Calculated properties

Crystal & Symmetry & Case & Theory & Result & experiment \\
\hline
ZnHg2S3 & Cc & - & PBEsol & arithmetic mean of the Voigt and Reuss shear moduli 20.89 GPa; E$_{VRH}$ 56.69 GPa; Poisson's ratio (Voigt–Reuss–Hill average) 0.356; aggregate compressional wave velocity V$_{P}$ 3.724 km/s; aggregate shear-wave velocity V$_{S}$ 1.759 km/s & - \\
orthorhombic CoB (cobalt monoboride) & Pnma, No. 62 & +3% biaxial strain in (010), no Poisson relaxation & TM & density of electronic states g(E) within roughly 0.2 eV on either side of the Fermi level 0.313 states/eV per atom; E(ε) − E(0) 29.18 meV atom⁻¹; ⟨σ$_{∥}$⟩ (tension positive) 19.33 GPa & - \\
orthorhombic Sr$_{2}$Sb$_{2}$O$_{7}$ (strontium pyroantimonate) & Imma, No. 74 & under biaxial strain of -0.8% in the (001) plane & HSE06 & theoretical minimum direct band gap 3.766 eV & - \\
wolframite indium orthotantalate & - & - & PET-OMat-S+D3(BJ) (machine-learned potential) & cell volume per atom 12.3 Å3/atom & volume 11.98 Å³/atom (diffraction) \\